DFT (PBEsol) run on Mn2IrRh2PtAl2 (P-4m2) finished: lowest zone-center optical phonon frequency (negative if imaginary) = 100.8 1/cm
EV93 run on Ge2SeTe (Cm) (remark: doubtful) finished: me* = 0.22 m_e
hybrid DFT (HSE06) run on pyrochlore Lu2V2O7, ferromagnetic finished: magnetic moment = 0.2 μ_B/atom [lab value: Lu2V2O7 (Fd-3m): net moment 0.176 μB/atom (at 5 K, by magnetisation measurements, on a polycrystal)]
hybrid DFT (HSE06) run on Y3AsO6 (R-3) (remark: doubtful: it includes the strain energy of another functional's geometry) finished: formation energy from the elements = -3.0 eV atom⁻¹
DFT-LDA run on Au5In2Sn2 (P-3m1), at 1 GPa (remark: doubtful: it relaxed to a cell whose proportions differ from the given one's by over 8%) finished: volume per atom = 20 Å3/atom
DFT (PBEsol) run on cubic double perovskite ScPb2TaO6, at 6 GPa finished: orientationally averaged effective hole mass (harmonic average) = 0.433 m_e
optB86b-vdW run on Sc2RuPd (Fm-3m) finished: volume per atom = 17 Å3/atom
TPSS run on Co2TaSi2 (I4/mmm) finished: N(E) within ~0.2 eV of EF = 0.451 states/eV per atom
PET-OMat-S (machine-learned potential) run on MoPd3 (P6_3/mmc) finished: K0 = 212 GPa
DFT (r2SCAN) run on SrAl2O4 (P21), -1% biaxial strain in the (100) plane finished: me* = 0.43 m_e
HSE06+BSE run on ilmenite-type MgGeO3 finished: real part of the complex refractive index at 589 nm with excitonic effects = 1.899 [lab value: MgGeO3 (phase not stated): refractive index 1.741 (at 589 nm, least principal value)]
optPBE-vdW run on Pd4Ge (P-1) finished: N(E) within ~0.2 eV of EF = 0.501 states/eV per atom
PBEsol+D3(BJ) run on LaO2 (Fm-3m) (remark: doubtful: a missing or small moment may come from starting with too little spin, or none) finished: N(E) within ~0.2 eV of EF = 1.887 states/eV per atom, average band velocity magnitude at EF = 1.644 10⁵ m/s
DFT-LDA run on tetragonal SrHfO3, -1.5% [110] uniaxial strain (remark: doubtful) finished: orientationally averaged effective hole mass (harmonic average) = 0.733 m_e
TM run on PuSb (Pm-3m) finished: formation energy from the elements = -0.8 eV atom⁻¹ [lab value: PuSb (Fm-3m): formation enthalpy -150 kJ/mol, or -0.77732 eV/atom (298 K)]
LDA+U run on Eu2H3Cl (P-3m1), (0001)-plane biaxial strain: +2.4%, cell clamped out of plane finished: largest atomic spin magnetic moment = 6.742 Bohr magnetons
PET-OMat-S (machine-learned potential) run on LaIr2SnSi (I4mm) finished: volume per atom = 20 Å3/atom
DFT (r2SCAN) run on Cu2Al (I4/mmm), using the Ni2Al cell parameters (remark: doubtful) finished: VRH Poisson's ratio = 0.372, vL (polycrystal) = 5.974 km s⁻¹
hybrid DFT (HSE06) run on coesite (SiO2) (C2/c), -2% isotropic strain within the (100) plane finished: strong-absorption onset (α = 10 μm⁻¹) = 9.470 eV, reflectance R at λ = 589 nm = 4.738 %, refractive index at 589 nm = 1.556, imaginary refractive index (589 nm) = 0.000, refractive index at 193 nm = 1.655, imaginary refractive index (193 nm) = 0.000 [lab value: unstrained SiO2 (coesite, C2/c): refractive index 1.596 (single value)]
HSE06+BSE run on KClF6 (R-3m), +0.8% biaxial strain in the (11-20) plane finished: ground-state direct-exciton binding energy = 2.805 eV, lowest dipole-allowed exciton energy = 2.493 eV
hybrid DFT (HSE06) run on Pt2Al (P6_3/mmc) finished: N(E) within ~0.2 eV of EF = 0.206 states/eV per atom
DFT-LDA run on ZnAs2 (Pa-3) (remark: doubtful) finished: energy relative to the P-3m1 phase = 29.98 meV per atom
DFT (PBEsol) run on VBSbO (P4/nmm) finished: volume per atom = 15 Å3/atom
DFT (PBEsol) run on SrTiN2O8 (C2/c) (remark: doubtful) finished: me* = 3.12 m_e
PET-MAD-S 1.6 (machine-learned potential) run on Pd5Ag2As (I4/mmm) (remark: doubtful: it relaxed to a cell whose proportions differ from the given one's by over 8%) finished: K0 = 137 GPa
hybrid DFT (HSE06) run on Li7TaO6 (R3), +1.5% shear strain between [11-20] and [1-100] finished: computed VBM–CBM gap = 6.1 eV
DFT-LDA run on TiMnSb (P4/nmm), +2.25% [001]/[100] shear strain finished: N(E) within ~0.2 eV of EF = 0.535 states/eV per atom
hybrid DFT (HSE06) run on MgBe3Se4 (P-43m), +3% isotropic strain within the (001) plane finished: computed VBM–CBM gap = 3.4 eV
DFT (PBEsol) run on AgBaOH (P4/nmm) finished: volume per atom = 15 Å3/atom
PET-MAD-S 1.6 (machine-learned potential) run on AgCu5 (P-62m) (remark: without LO-TO splitting) finished: highest-frequency Γ mode without LO–TO splitting = 233 1/cm
HSE06+D3(BJ) run on ZrSn3S6Te2 (P3m1) finished: computed VBM–CBM gap = 0.0 eV
DFT (PBEsol) run on HgBi2O4 (C2/m) finished: static dielectric constant = 21